We ran DFT (PBEsol) on hexagonal-diamond germanium (space group P6_3/mmc, No. 194) (initial structure: lonsdaleite) (remark: without LO-TO splitting) and found that its maximum zone-center phonon frequency (no LO-TO splitting) is 285 cm⁻¹. As measured, it has a highest zone-centre phonon of 299 cm⁻¹ (4-layer polytype, powder, Raman).
When the Ni-Pd compound Ni3Pd (space group Pm-3m, No. 221) (cell parameters taken from Ni3Fe) is calculated with MACE-MPA-0 (machine-learned potential) (remark: without LO-TO splitting), the maximum zone-center phonon frequency (no LO-TO splitting) is 299 cm⁻¹.
When hafnium titanium oxide (Hf2Ti2O) (space group P4/mmm, No. 123) is calculated with BEEF-vdW (remark: without LO-TO splitting), the maximum zone-center phonon frequency (no LO-TO splitting) is 464 cm⁻¹.
We ran rVV10 on C1 O3 Sb1 (space group R-3m, No. 166) (cell parameters taken from CBiO3) (remark: without LO-TO splitting) and found that its maximum zone-center phonon frequency (no LO-TO splitting) is 1391 cm⁻¹.
We ran MACE-MPA-0 (machine-learned potential) on lanthanum palladium zinc silicide (LaPdZn2Si) (space group I4mm, No. 107) (remark: without LO-TO splitting) and found that its maximum zone-center phonon frequency (no LO-TO splitting) is 283 cm⁻¹.
We ran HSE06 hybrid DFT on T′-lanthanum cuprate (space group I4/mmm, No. 139) ((110) biaxial strain, ε = +1%) (remark: without LO-TO splitting) and found that its maximum zone-center phonon frequency (no LO-TO splitting) is 497 cm⁻¹. As measured, unstrained La2CuO4 (Cmce) has a highest zone-centre phonon of 684 cm⁻¹ (10 K, infrared reflectance with Kramers-Kronig analysis).
When NaAu2AlF6 (space group R-3) is calculated with PET-MAD-S 1.6+D3(BJ) (machine-learned potential) (remark: without LO-TO splitting), the maximum zone-center phonon frequency (no LO-TO splitting) is 568 cm⁻¹.
We ran PET-OMat-S (machine-learned potential) on the Ag-Sn compound AgSn2 (space group Fm-3m, No. 225) (remark: without LO-TO splitting) and found that its maximum zone-center phonon frequency (no LO-TO splitting) is 110 cm⁻¹.
When SrBi2O4 (space group R-3m) (+3% uniaxial strain along [11-20]) is calculated with rVV10 (remark: without LO-TO splitting), the maximum zone-center phonon frequency (no LO-TO splitting) is 638 cm⁻¹.
When La2 Mn2 O3 S2 (space group I4/mmm, No. 139) is calculated with PET-OMat-S (machine-learned potential) (remark: not the ground state; without LO-TO splitting), the maximum zone-center phonon frequency (no LO-TO splitting) is 504 cm⁻¹.
When gold chromium oxide (AuCrO2) (space group P6_3/mmc, No. 194) is calculated with r2SCAN meta-GGA (remark: not the ground state; without LO-TO splitting), the maximum zone-center phonon frequency (no LO-TO splitting) is 684 cm⁻¹.
We ran GFN1-xTB (tight binding) on indium gallium phosphide (InGa2P3) (space group I-4m2, No. 119) ((001) biaxial strain, ε = -2.4%) (remark: without LO-TO splitting) and found that its maximum zone-center phonon frequency (no LO-TO splitting) is 363 cm⁻¹.
When Zr2Cu2GeSiSb2 (space group P-4m2) is calculated with DFT (PBEsol) (remark: without LO-TO splitting), the maximum zone-center phonon frequency (no LO-TO splitting) is 292 cm⁻¹.
When the Mo-Ni-Al compound MoNi2Al (space group P4/mmm, No. 123) (under +3% shear between [110] and [001]) is calculated with DFT (PBEsol) (remark: without LO-TO splitting), the maximum zone-center phonon frequency (no LO-TO splitting) is 340 cm⁻¹.
When Zn3CdTe4 (space group Amm2) is calculated with HISS+SOC (remark: without LO-TO splitting), the maximum zone-center phonon frequency (no LO-TO splitting) is 188 cm⁻¹.
When calcium osmium platinum silicide (CaOsPtSi2) (space group I-4m2, No. 119) is calculated with DFT (PBEsol) (remark: without LO-TO splitting), the maximum zone-center phonon frequency (no LO-TO splitting) is 454 cm⁻¹.
We ran MACE-MPA-0 (machine-learned potential) on scandium yttrium nitride (Sc5YN6) (space group P2/m, No. 10) (remark: without LO-TO splitting) and found that its maximum zone-center phonon frequency (no LO-TO splitting) is 653 cm⁻¹.
We ran HSE06 hybrid DFT on strontium cobalt silicide (SrCoSi) (space group P4/nmm, No. 129) (remark: without LO-TO splitting) and found that its maximum zone-center phonon frequency (no LO-TO splitting) is 406 cm⁻¹.
We ran MACE-MPA-0 (machine-learned potential) on LuTiGa (space group P4/nmm) (remark: doubtful: it relaxed to a cell whose proportions differ from the given one's by over 8%; without LO-TO splitting) and found that its maximum zone-center phonon frequency (no LO-TO splitting) is 217 cm⁻¹.
We ran HSE06 hybrid DFT on Zr2Pb2CGe3 (space group Pmm2) (remark: without LO-TO splitting) and found that its maximum zone-center phonon frequency (no LO-TO splitting) is 581 cm⁻¹.
When cadmium mercury zinc selenide (CdHgZnSe3) (space group P3m1, No. 156) is calculated with Stillinger-Weber (force field) (remark: without LO-TO splitting), the maximum zone-center phonon frequency (no LO-TO splitting) is 314 cm⁻¹.
When the Cr-Mo compound CrMo4 (space group R-3m, No. 166) is calculated with HISS (remark: without LO-TO splitting), the maximum zone-center phonon frequency (no LO-TO splitting) is 302 cm⁻¹.
When magnesium tin telluride (Mg3SnTe4) (space group P4/mmm, No. 123) is calculated with r2SCAN meta-GGA (remark: without LO-TO splitting), the maximum zone-center phonon frequency (no LO-TO splitting) is 206 cm⁻¹.
When thallium gold antimonide (TlAu2Sb) (space group Pm, No. 6) is calculated with DFT (PBEsol) (remark: without LO-TO splitting), the maximum zone-center phonon frequency (no LO-TO splitting) is 129 cm⁻¹.
When sodium lanthanum ruthenium oxide (NaLa2RuO6) (space group C2/m, No. 12) is calculated with r2SCAN meta-GGA (remark: not the ground state; without LO-TO splitting), the maximum zone-center phonon frequency (no LO-TO splitting) is 701 cm⁻¹.
When titanium platinum boride (Ti3PtB4) (space group Pmmm, No. 47) is calculated with PET-OMat-S (machine-learned potential) (remark: without LO-TO splitting), the maximum zone-center phonon frequency (no LO-TO splitting) is 843 cm⁻¹.
We ran HSE06 hybrid DFT on AlB2-type zirconium diboride (+1% biaxial strain in (10-10), no Poisson relaxation) (remark: without LO-TO splitting) and found that its maximum zone-center phonon frequency (no LO-TO splitting) is 797 cm⁻¹.
When I5 Rb2 S1 Ta1 (space group I4mm, No. 107) (cell parameters taken from Rb2TaSBr5) is calculated with rev-vdW-DF2 (remark: without LO-TO splitting), the maximum zone-center phonon frequency (no LO-TO splitting) is 474 cm⁻¹.
When RhPdO2 (space group R-3m) (-3% uniaxial strain along [11-20], other dimensions held) is calculated with DFT (PBEsol) (remark: without LO-TO splitting), the maximum zone-center phonon frequency (no LO-TO splitting) is 695 cm⁻¹. In experiments on unstrained RhPdO2 (delafossite, R-3m), the highest zone-centre phonon is 664 cm⁻¹ (A1g, highest of Raman-active modes only, Raman scattering).
We ran HSE06+D3 on H (hydrogen) (space group Pa-3, No. 205) (pressure: 1 GPa) (remark: without LO-TO splitting) and found that its maximum zone-center phonon frequency (no LO-TO splitting) is 4359 cm⁻¹. Experiment gives H2 (P63/mmc) at ambient pressure a highest zone-centre phonon of 4150 cm⁻¹ (coherent Raman spectroscopy of the Q1(0) vibron).
When Al7 As5 Sb2 (space group R3m, No. 160) (pressure: 6 GPa) is calculated with PET-OMat-S (machine-learned potential) (remark: without LO-TO splitting), the maximum zone-center phonon frequency (no LO-TO splitting) is 401 cm⁻¹.
When cadmium mercury telluride (CdHg3Te4) (space group Amm2, No. 38) (under +5.4% shear between [001] and [100]) is calculated with SG4 (remark: without LO-TO splitting), the maximum zone-center phonon frequency (no LO-TO splitting) is 146 cm⁻¹.